Computed values

At the optB88-vdW level, Ba2ZnS3 in Pnma, orthorhombic (-0.8% equibiaxial strain in (001)) shows an effective mass of electrons of 0.54 m₀.
At the PET-OMat-S (machine-learned potential) level, Sr2Ni4Si3 in I-4m2, tetragonal shows a mean atomic volume of 17.7 Å3/atom.
According to SevenNet-l3i5 (machine-learned potential), Mo3Si4C7 in R3m, rhombohedral has an elastic tensor component C11 of 355.7 GPa, an elastic tensor component C12 of 173.2 GPa, an elastic tensor component C13 of 165.7 GPa, an elastic tensor component C33 of 339.1 GPa and an elastic tensor component C44 of -260.5 GPa.
At the PBEsol level, CoCu5Ni2 in I4/mmm, tetragonal shows an electronic density of states near the Fermi level (within about 0.2 eV) of 1.082 states/eV per atom, a spin polarisation near the Fermi level of -50.13 %, a G_VRH of 67.82 GPa, a Hill-averaged Young's modulus of 181.7 GPa, an elastic tensor component C11 of 232.7 GPa and an elastic tensor component C12 of 159.6 GPa.
At the r2SCAN level, Sr2FeZnO6 in Fm-3m, cubic shows an electronic density of states near the Fermi level (within about 0.2 eV) of 0.417 states/eV per atom, a spin polarisation near the Fermi level of -92.75 % and a largest atomic spin magnetic moment of 2.498 μ_B.
According to r²SCAN+D3(BJ), Fe8S4TeSe3 in I4mm (+3.6% uniaxial strain along [100]) has a unit-cell edge length c of 10.52 Å, a density ρ of 5.568 g/cm³, a mean nearest-neighbor separation of 2.178 Å, a minimum first-shell distance around Fe of 2.115 Å, a maximum first-shell bond length around iron of 2.619 Å and a mean lateral strain ε_lat of -1.423 %.
According to r2SCAN, Ba4SbAsBr2 in I-4m2, tetragonal has a calculated minimum vertical band gap of 0.970 eV.
According to PBEsol, stannite Cu2HgGeS4 in I-42m (+1% biaxial strain in the (100) plane) has a mean atomic volume of 19.8 Å3/atom. Experiment gives unstrained Cu2HgGeS4 (I-42m) a volume of 19.84 Å³/atom (diffraction).